Computed values

When the (101) surface of SrCu4Sn2 (I4/mcm) (d_slab = 11.2 Å) is calculated with r²SCAN, the surface energy is 1.0 J m⁻². We ran MACE-MPA-0 (machine-learned potential) on TiVAs (P4/nmm) (remark: doubtful: the cell is unstable against strain in DFT) and found that its compression modulus is 138 GPa. We ran PBEsol on the (11-20) surface of In2AuCoSb2 (R-3m) (8.9 Å film) and found that its surface energy is 0.8 J m⁻². We ran PBEsol on the (110) surface of In8Sn (I4/mmm) (d_slab = 20.4 Å) and found that its surface energy is 0.5 J m⁻². When W_Si in thortveitite-type In2Si2O7 (x_W = 16.7%) is calculated with r²SCAN+rVV10, the total spin magnetic moment of the cell is 1.926 μB and the largest single-site spin moment (m_max) is 0.793 μB. When neutral V_Al in Al2AsBi (I-42d) (pure-element reservoirs, 32-atom supercell) is calculated with PBEsol, the formation enthalpy is 2.2 eV. We ran r²SCAN+SOC on the (010) surface of WSb2S (C2/m) (d_slab = 7.9 Å) and found that its density of states within about 0.2 eV of the Fermi energy is 0.509 states/eV per atom. We ran HSE06 on the (100) surface of Au3AgSn2 (Cmcm) (12.0 Å film) and found that its density of states within about 0.2 eV of the Fermi energy is 0.238 states/eV per atom. When a (010) film of Co5NiGa6 (t_film ≈ 12 Å, surface ∥ parent {110}_cubic, outermost Co → Fe) is calculated with r²SCAN, the net spin moment is 0.6 μ_B/atom. When the (110) surface of K2NaIrH6 (Fm-3m) (d_slab = 5.7 Å) is calculated with LDA (remark: doubtful: it includes the strain energy of another functional's geometry), the surface energy is 0.5 J m⁻². When MgTiO3 (R-3) is measured, the formation enthalpy is -1570 kJ/mol (298 K, Kubaschewski's thermochemical tables). We ran r²SCAN on MgTiO3 perovskite (Pnma) and found that its heat of formation is -3.2 eV per atom. Measurements on bulk PbSnS2 (Pnma) find an optical gap of 1.05 eV. When the (10-10) surface of PbSnS2 (P-3m1) (11.9 Å film) is calculated with HISS (remark: doubtful: the cells may differ in a second way, such as a distortion that only some of them made, so their differences needn't come from the stated change), the calculated E_g is 1.5 eV. When In_Sn in Pb4SnSeTe4 (R-3m) (sublattice concentration 1/4) is calculated with r²SCAN, the substitutional energy is 0.0 eV. We ran HSE06 on Ge_Ga in Sc4RuCu2Ga (R-3m) (sublattice concentration 1/4) and found that its substitutional energy is -0.5 eV. We ran r²SCAN on Mo_Ti in TiMn2Pt (P4/mmm) (sublattice concentration 1/8) and found that its substitutional energy is 1.7 eV. When a sheet of Mo2ReS5Te (Cm) (1 layer) is calculated with r²SCAN+D3(BJ)-ATM+SOC (remark: doubtful: it includes the strain energy of another functional's geometry), the heat of formation is -0.7 eV per atom. We ran HSE06+D3 on Pt_S in beta-SO3 (P2_1/c) (x_Pt = 12.5%) and found that its lattice parameter along the a axis is 6.478 angstrom, its unit cell dimension b is 4.154 angstrom, its c-axis lattice parameter is 8.973 angstrom, its mean distance between the dopant and its 2 nearest neighbours is 1.735 angstrom and its relative change in volume per atom is 5.369 %. When Sc5IrNi4 (P4/mmm) is calculated with r²SCAN, the V/N is 16 Å^3/atom. When BeCd3Te2Se2 (Cmm2) is calculated with LAK (remark: doubtful), the hole effective mass (harmonic mean over directions) is 0.634 m_0. When Sr_Ba (site 1 of 2) in Ba4La3YTe8 (R-3m) (sublattice concentration 1/8) is calculated with PBEsol, the density of states within about 0.4 eV of the Fermi energy is 0.510 states/eV per atom. We ran r²SCAN on the (110) surface of HfNH (F-43m) (d_slab = 7.0 Å) and found that its surface energy is 1.6 J m⁻². When Bi_Se (site 1 of 2) in ordered PbS0.625Se0.375 (P-1) (sublattice concentration 1/6) is calculated with PBEsol (remark: doubtful), the total spin magnetic moment of the cell is 0.161 μB and the largest single-site spin moment (m_max) is 0.037 μB. We ran PBEsol on Bi_Pb (site 3 of 6) in Pb6SnSe4Te3 (Cm) (sublattice concentration 1/18) and found that its lattice parameter along the a axis is 7.601 angstrom, its unit cell dimension b is 4.366 angstrom, its c-axis lattice parameter is 25.56 angstrom, its mean distance between the dopant and its 6 nearest neighbours is 3.058 angstrom and its relative change in volume per atom is -0.065 %. We ran PBEsol on Pt_Au (5-fold site) in Sr2Au3Sn4Ge (C222) (sublattice concentration 1/9) and found that its substitutional energy is -0.7 eV.